Simulation summary

According to PET-OMat-S (machine-learned potential), MnP-type palladium monosilicide (space group Pnma) (+1.5% (010) biaxial strain) has an atomic volume of 15.1 A^3/atom. In the lab, unstrained PdSi (Pnma) shows a volume of 14.51 Å³/atom (diffraction).

According to PET-OMAD-S (machine-learned potential), Ta5NbN6 (space group P-6) (+2.4% strain applied along the [11-20] axis) has an atomic volume of 11.4 A^3/atom.

According to DFT (LDA), gallium(II) selenide (space group I4/mcm) (+2.4% strain applied along the [110] axis) has a ΔE vs. the undeformed cell of 1.968 meV per atom and a longitudinal stress in uniaxial tension (+) or compression (−) of 1.331 GPa.

At the DFT (r2SCAN) level, rock-salt barium telluride (-1.2% strain applied along the [001] axis) shows a calculated minimum direct band gap of 2.298 eV.

According to DFT-PBE, SrCaCu2Se4 (space group P4/mmm) has a unit-cell parameter a of 4.894 Å, a lattice parameter c of 8.165 Å, a D_calc of 4.846 g cm⁻³ and a nearest-neighbor distance averaged over all atoms of 2.640 Å.

According to DFT-PBE, PtNiGeSi (space group Pmn2_1) has a unit-cell parameter a of 3.534 Å, a b of 5.593 Å, a lattice parameter c of 5.927 Å, a D_calc of 10.05 g cm⁻³, a nearest-neighbor distance averaged over all atoms of 2.425 Å and a shortest Ni–neighbor distance in the first coordination shell of 2.395 Å.

According to PET-OMat-S (machine-learned potential), NbNiAl2 (space group I-4m2) (remark: without LO-TO splitting) has a highest-frequency Γ mode without LO–TO splitting of 365 cm^-1.

According to EAM (force field), β-titanium (at 3 GPa) has an atomic volume of 16.5 A^3/atom. In experiments on Ti (Im-3m) at ambient pressure, the volume is 17.68 Å³/atom (298 K, diffraction).

According to WC, MgSnZn2O4 (space group P-42m) (at 12 GPa) has a calculated band gap of 0.60 eV.

According to MACE-MPA-0 (machine-learned potential), Ni4Au3Ag2Sn3 (space group P-3m1) has an atomic volume of 16.4 A^3/atom.

According to DFT-PBE, AuCrO2 (space group R-3m) (lattice parameters set to AgCrO2 values) has a net magnetization of 0.75 Bohr magnetons per atom.

At the AM05 level, In2PCl (space group R-3m) shows an electronic density of states near the Fermi level (within about 0.2 eV) of 0.375 states/eV per atom.

According to DFT (LDA), LaYSc2O6 (space group Cm) (+1% (001) biaxial strain) has an atomic volume of 12.8 A^3/atom.

According to BLYP, Chevrel-phase NaMo6Se8 (at 4 GPa) has an electronic density of states near the Fermi level (within about 0.4 eV) of 0.541 states/eV per atom.

According to DFT (LDA), NaAg2 (space group Fd-3m) has a Hill-averaged Poisson ratio of 0.295, a longitudinal wave velocity of the polycrystalline aggregate of 4.015 km/s, a polycrystalline shear wave velocity of 2.167 km/s and an elastic Debye temperature θ_D of 267.9 K. Experiment gives it a Debye temperature of 233 K (polycrystal, calorimetric, low-temperature heat capacity).

According to DFT (r2SCAN), IrCo3Si4 (space group R3) (+2% uniaxial strain along [0001], other dimensions held) has a lowest zone-center optical phonon frequency (negative if imaginary) of 132.1 cm^-1.

At the PBEsol+D3(BJ) level, Ba3Mg2HgB3O9F3 (space group R3) shows a calculated minimum direct band gap of 2.804 eV.

According to DFT (r2SCAN), Al2NP (space group P3m1) (remark: doubtful: it includes the strain energy of another functional's geometry) has a heat of formation of -0.62 eV per atom.

According to DFT (r2SCAN), a 2D sheet of HfSnSe4 (remark: doubtful: it includes the strain energy of another functional's geometry) has a heat of formation of -0.93 eV per atom.

At the DFT-PBEsol level, Pt5ZnSi (space group P4/mmm) (remark: doubtful) shows an electronic density of states near the Fermi level (within about 0.2 eV) of 0.612 states/eV per atom.

According to DFT (LDA), In2SeS (space group Pm) (remark: doubtful: the gap is so narrow that the bands may be inverted) has a reciprocal of the direction-averaged inverse hole effective mass of 0.095 m₀.

According to optB88-vdW, MoSSe (space group P-3m1) has a heat of formation of -0.84 eV per atom.

According to DFT-PBEsol, WMo2Si6 (space group C222) (+1% (010) biaxial strain) has an atomic volume of 13.4 A^3/atom.

At the revPBE level, InGaSb2 (space group P3m1) (-1% strain applied along the [11-20] axis) shows a calculated band gap of 0.00 eV. In experiments on unstrained Ga0.5In0.5Sb (alloy, F-43m), the band gap is 0.34 eV.

According to MACE-MPA-0 (machine-learned potential), Ga2Al3N4As (space group Imm2) has a K_0 of 139 GPa.

According to revPBE, NbZrV2Si4 (space group Pmm2) (at 12 GPa) has a calculated band gap of 0.00 eV.

According to PET-OMat-S (machine-learned potential), IrPdCo2Ge4 (space group Pm) has a G_VRH of 55.28 GPa, an isotropic Young's modulus in the Voigt–Reuss–Hill (VRH) scheme of 147.0 GPa, a Hill-averaged Poisson ratio of 0.329, a longitudinal wave velocity of the polycrystalline aggregate of 4.699 km/s, a polycrystalline shear wave velocity of 2.371 km/s and an elastic Debye temperature θ_D of 321.4 K.

According to DFT (LDA), bcc gold has an electronic density of states near the Fermi level (within about 0.2 eV) of 0.276 states/eV per atom, an average band velocity magnitude at E_F of 14.20 10⁵ m/s and an energy relative to fcc of 22.03 meV per atom.

At the DFT-PBE level, Si5C3Ge2 (space group R3m) (+2% biaxial strain in the (0001) plane) shows an electronic density of states near the Fermi level (within about 0.2 eV) of 0.202 states/eV per atom and a mean in-plane normal stress in the tension-positive convention of 3.097 GPa.

According to DFT (r2SCAN), Na2Sb4O11 (space group R-3c) (+1% (10-10) biaxial strain) has a ΔE vs. the undeformed cell of 1.644 meV per atom and a mean in-plane normal stress in the tension-positive convention of 2.412 GPa.

At the DFT-PBE level, BaNCTeCl (space group P2_1/m) shows an electron band mass of 1.64 m₀.

At the HSE06@PBE level, BaSrZr2O6 (space group P4/mmm) (-2.4% biaxial strain in the (110) plane, other dimensions held) shows a calculated band gap of 5.06 eV.